Computed values

| Compound | Symmetry | System | Theory | Remark | Result | observed |
|---|---|---|---|---|---|---|
| C<sub>18</sub>H<sub>19</sub>Br<sub>2</sub>FeN<sub>6</sub>O<sub>3</sub>S<sub>2</sub> | Cc, No. 9 | - | rVV10 | doubtful: the run may have ended in a false, metastable or unconverged electronic or spin state | arithmetic mean of the Voigt and Reuss shear moduli 3.87 GPa; isotropic Young's modulus in the Voigt–Reuss–Hill (VRH) scheme 10.65 GPa; largest on-site spin moment 3.641 μ_B | - |
| Hg<sub>2</sub>Cd<sub>2</sub>Se<sub>3</sub>S | Pm, No. 6 | - | DFT-PBEsol | - | arithmetic mean of the Voigt and Reuss shear moduli 14.79 GPa; isotropic Young's modulus in the Voigt–Reuss–Hill (VRH) scheme 40.65 GPa; Poisson's ratio (Hill) 0.374; longitudinal sound velocity v<sub>l</sub> (polycrystalline) 3.310 km/s; polycrystalline shear wave velocity 1.486 km/s; Debye temperature (elastic) 164.9 K | - |
| Bi2CN2O2 | P63/mmc | - | MACE-MPA-0 (machine-learned potential) | - | arithmetic mean of the Voigt and Reuss shear moduli 26.51 GPa; isotropic Young's modulus in the Voigt–Reuss–Hill (VRH) scheme 73.56 GPa; second-order elastic constant C<sub>11</sub> 131.4 GPa; second-order elastic constant C<sub>12</sub> 74.77 GPa; second-order elastic constant C<sub>13</sub> 97.74 GPa; second-order elastic constant C<sub>33</sub> 232.9 GPa | - |
| Cd<sub>2</sub>Pd<sub>5</sub>Mg | I4/mmm, No. 139 | - | PET-MAD-S 1.6 (machine-learned potential) | - | arithmetic mean of the Voigt and Reuss shear moduli 38.92 GPa; isotropic Young's modulus in the Voigt–Reuss–Hill (VRH) scheme 105.4 GPa; second-order elastic constant C<sub>11</sub> 170.3 GPa; second-order elastic constant C<sub>12</sub> 72.28 GPa; second-order elastic constant C<sub>13</sub> 115.4 GPa; second-order elastic constant C<sub>33</sub> 139.7 GPa | - |
| CeCdPO | R-3m | - | MACE-MPA-0 (machine-learned potential) | - | arithmetic mean of the Voigt and Reuss shear moduli 30.46 GPa; isotropic Young's modulus in the Voigt–Reuss–Hill (VRH) scheme 81.33 GPa; second-order elastic constant C<sub>11</sub> 123.2 GPa; second-order elastic constant C<sub>12</sub> 48.85 GPa; second-order elastic constant C<sub>13</sub> 67.43 GPa; second-order elastic constant C<sub>33</sub> 128.6 GPa | - |
| TaSTe | F-43m, No. 216 | - | PET-OMat-S (machine-learned potential) | doubtful: the cell is unstable against strain in DFT | arithmetic mean of the Voigt and Reuss shear moduli 14.18 GPa; isotropic Young's modulus in the Voigt–Reuss–Hill (VRH) scheme 39.27 GPa; second-order elastic constant C<sub>11</sub> 73.47 GPa; second-order elastic constant C<sub>12</sub> 48.44 GPa; second-order elastic constant C<sub>44</sub> 15.41 GPa; Poisson's ratio (Hill) 0.385 | - |
| Ga<sub>2</sub>BP<sub>2</sub>As | I-4m2, No. 119 | keeping the Al<sub>2</sub>BP<sub>2</sub>As lattice | PET-OMat-S (machine-learned potential) | - | arithmetic mean of the Voigt and Reuss shear moduli 53.77 GPa; isotropic Young's modulus in the Voigt–Reuss–Hill (VRH) scheme 134.1 GPa; second-order elastic constant C<sub>11</sub> 167.6 GPa; second-order elastic constant C<sub>12</sub> 34.71 GPa; second-order elastic constant C<sub>13</sub> 58.65 GPa; second-order elastic constant C<sub>33</sub> 155.9 GPa | - |
| Ga4Al3NAs6 | R3m | - | MACE-MPA-0 (machine-learned potential) | - | arithmetic mean of the Voigt and Reuss shear moduli 20.98 GPa; isotropic Young's modulus in the Voigt–Reuss–Hill (VRH) scheme 57.70 GPa; second-order elastic constant C<sub>11</sub> 99.74 GPa; second-order elastic constant C<sub>12</sub> 79.21 GPa; second-order elastic constant C<sub>13</sub> 47.14 GPa; second-order elastic constant C<sub>33</sub> 146.5 GPa | - |
| Nb3Mn8Zn | P3m1 | - | PET-OMat-S (machine-learned potential) | - | arithmetic mean of the Voigt and Reuss shear moduli 62.30 GPa; isotropic Young's modulus in the Voigt–Reuss–Hill (VRH) scheme 168.5 GPa; second-order elastic constant C<sub>11</sub> 279.1 GPa; second-order elastic constant C<sub>12</sub> 160.7 GPa; second-order elastic constant C<sub>13</sub> 141.7 GPa; second-order elastic constant C<sub>33</sub> 267.8 GPa | - |
| Ag<sub>16</sub>RuCo | C2/m, No. 12 | - | MACE-MPA-0 (machine-learned potential) | - | arithmetic mean of the Voigt and Reuss shear moduli 30.59 GPa; isotropic Young's modulus in the Voigt–Reuss–Hill (VRH) scheme 82.60 GPa; Poisson's ratio (Hill) 0.350; longitudinal sound velocity v<sub>l</sub> (polycrystalline) 3.644 km/s; polycrystalline shear wave velocity 1.750 km/s; Debye temperature (elastic) 226.0 K | - |
| Cd<sub>2</sub>PbSe<sub>2</sub>Te | P3m1, No. 156 | - | PET-OMAD-S (machine-learned potential) | - | arithmetic mean of the Voigt and Reuss shear moduli 23.04 GPa; isotropic Young's modulus in the Voigt–Reuss–Hill (VRH) scheme 60.80 GPa; second-order elastic constant C<sub>11</sub> 82.98 GPa; second-order elastic constant C<sub>12</sub> 41.00 GPa; second-order elastic constant C<sub>13</sub> 43.12 GPa; second-order elastic constant C<sub>33</sub> 84.41 GPa | - |
| RhHfLiGe | F-43m, No. 216 | - | DFT (LDA) | - | arithmetic mean of the Voigt and Reuss shear moduli 75.78 GPa; isotropic Young's modulus in the Voigt–Reuss–Hill (VRH) scheme 197.2 GPa; second-order elastic constant C<sub>11</sub> 223.3 GPa; second-order elastic constant C<sub>12</sub> 136.3 GPa; second-order elastic constant C<sub>44</sub> 109.9 GPa | - |
| Mg2ZnAl | P1 | - | MACE-MPA-0 (machine-learned potential) | - | arithmetic mean of the Voigt and Reuss shear moduli 21.20 GPa; isotropic Young's modulus in the Voigt–Reuss–Hill (VRH) scheme 55.72 GPa; highest Γ-point phonon frequency of the simulation cell 274.7 1/cm; energy relative to the ordered Amm2 structure -1.474 meV/atom; Poisson's ratio (Hill) 0.314; longitudinal sound velocity v<sub>l</sub> (polycrystalline) 5.046 km/s | - |
| Mg3BN3 | P63/mmc | - | DFT-r2SCAN | - | arithmetic mean of the Voigt and Reuss shear moduli 42.51 GPa; isotropic Young's modulus in the Voigt–Reuss–Hill (VRH) scheme 113.1 GPa; second-order elastic constant C<sub>11</sub> 171.1 GPa; second-order elastic constant C<sub>12</sub> 90.27 GPa; second-order elastic constant C<sub>13</sub> 58.45 GPa | - |
| CuRu<sub>5</sub>W<sub>2</sub> | Amm2, No. 38 | - | MACE-MPA-0 (machine-learned potential) | - | arithmetic mean of the Voigt and Reuss shear moduli 116.0 GPa; isotropic Young's modulus in the Voigt–Reuss–Hill (VRH) scheme 310.9 GPa; Poisson's ratio (Hill) 0.340; longitudinal sound velocity v<sub>l</sub> (polycrystalline) 5.905 km/s; polycrystalline shear wave velocity 2.908 km/s; Debye temperature (elastic) 401.7 K | - |
| Pd<sub>2</sub>Au<sub>5</sub>W | Fmmm, No. 69 | - | MACE-MPA-0 (machine-learned potential) | - | arithmetic mean of the Voigt and Reuss shear moduli 39.59 GPa; isotropic Young's modulus in the Voigt–Reuss–Hill (VRH) scheme 109.0 GPa; Poisson's ratio (Hill) 0.376; longitudinal sound velocity v<sub>l</sub> (polycrystalline) 3.457 km/s; polycrystalline shear wave velocity 1.539 km/s; Debye temperature (elastic) 200.5 K | - |
| Al<sub>2</sub>GaB<sub>2</sub>P<sub>5</sub> | R3m, No. 160 | - | PET-MAD-S 1.6 (machine-learned potential) | - | arithmetic mean of the Voigt and Reuss shear moduli 68.63 GPa; isotropic Young's modulus in the Voigt–Reuss–Hill (VRH) scheme 168.6 GPa; second-order elastic constant C<sub>11</sub> 193.4 GPa; second-order elastic constant C<sub>12</sub> 52.67 GPa; second-order elastic constant C<sub>13</sub> 48.58 GPa; second-order elastic constant C<sub>33</sub> 250.8 GPa | - |
| Nb<sub>3</sub>HfCN<sub>2</sub> | Imm2, No. 44 | - | PET-OMAD-S (machine-learned potential) | - | arithmetic mean of the Voigt and Reuss shear moduli 130.9 GPa; isotropic Young's modulus in the Voigt–Reuss–Hill (VRH) scheme 332.9 GPa; Poisson's ratio (Hill) 0.272; longitudinal sound velocity v<sub>l</sub> (polycrystalline) 6.579 km/s; polycrystalline shear wave velocity 3.683 km/s; Debye temperature (elastic) 529.8 K | - |
| YS (yttrium monosulfide) | Fm-3m, No. 225 | keeping the LaS lattice | PET-OMat-S (machine-learned potential) | - | arithmetic mean of the Voigt and Reuss shear moduli 16.99 GPa; isotropic Young's modulus in the Voigt–Reuss–Hill (VRH) scheme 44.61 GPa; second-order elastic constant C<sub>11</sub> 80.15 GPa; second-order elastic constant C<sub>12</sub> 19.60 GPa; second-order elastic constant C<sub>44</sub> 11.30 GPa; Poisson's ratio (Hill) 0.313 | unstrained YS (Fm-3m): shear modulus = 48.88 GPa (single crystal, isotropic average of ultrasonic single-crystal elastic constants), Young's modulus = 125.5 GPa (single crystal, isotropic average of ultrasonic single-crystal elastic constants), C11 = 250 GPa, C12 = 20 GPa, C44 = 30 GPa; unstrained YS (NaCl type, Fm-3m): Poisson's ratio = 0.284 (polycrystal) |
| In<sub>2</sub>Mn<sub>3</sub>Si | Cmmm, No. 65 | - | DFT-PBEsol | doubtful: the cells may differ in a second way, such as a distortion that only some of them made, so their differences needn't come from the stated change | arithmetic mean of the Voigt and Reuss shear moduli 42.10 GPa; isotropic Young's modulus in the Voigt–Reuss–Hill (VRH) scheme 111.4 GPa; largest on-site spin moment 2.882 μ_B | - |
| InHgPS | R3m, No. 160 | keeping the HgInPSe lattice | PET-OMat-S (machine-learned potential) | - | arithmetic mean of the Voigt and Reuss shear moduli 23.24 GPa; isotropic Young's modulus in the Voigt–Reuss–Hill (VRH) scheme 57.92 GPa; second-order elastic constant C<sub>11</sub> 69.67 GPa; second-order elastic constant C<sub>12</sub> 19.78 GPa; second-order elastic constant C<sub>13</sub> 18.92 GPa; second-order elastic constant C<sub>33</sub> 89.79 GPa | - |
| AlPt<sub>2</sub>Cd | P4/mmm, No. 123 | keeping the MgPt<sub>2</sub>Al lattice | SevenNet-l3i5 (machine-learned potential) | - | arithmetic mean of the Voigt and Reuss shear moduli 33.85 GPa; isotropic Young's modulus in the Voigt–Reuss–Hill (VRH) scheme 96.34 GPa; second-order elastic constant C<sub>11</sub> 238.0 GPa; second-order elastic constant C<sub>12</sub> 186.2 GPa; second-order elastic constant C<sub>13</sub> 195.0 GPa; second-order elastic constant C<sub>33</sub> 255.3 GPa | - |
| Cu<sub>6</sub>NiGe | P-6m2, No. 187 | - | SevenNet-l3i5 (machine-learned potential) | - | arithmetic mean of the Voigt and Reuss shear moduli 41.58 GPa; isotropic Young's modulus in the Voigt–Reuss–Hill (VRH) scheme 115.0 GPa; second-order elastic constant C<sub>11</sub> 220.3 GPa; second-order elastic constant C<sub>12</sub> 148.3 GPa; second-order elastic constant C<sub>13</sub> 122.0 GPa; second-order elastic constant C<sub>33</sub> 246.1 GPa | - |
| SnAgSb | F-43m, No. 216 | - | DFT-r2SCAN | - | arithmetic mean of the Voigt and Reuss shear moduli 6.50 GPa; isotropic Young's modulus in the Voigt–Reuss–Hill (VRH) scheme 18.84 GPa; second-order elastic constant C<sub>11</sub> 87.84 GPa; second-order elastic constant C<sub>12</sub> 50.58 GPa; second-order elastic constant C<sub>44</sub> 2.61 GPa; Poisson's ratio (Hill) 0.450 | - |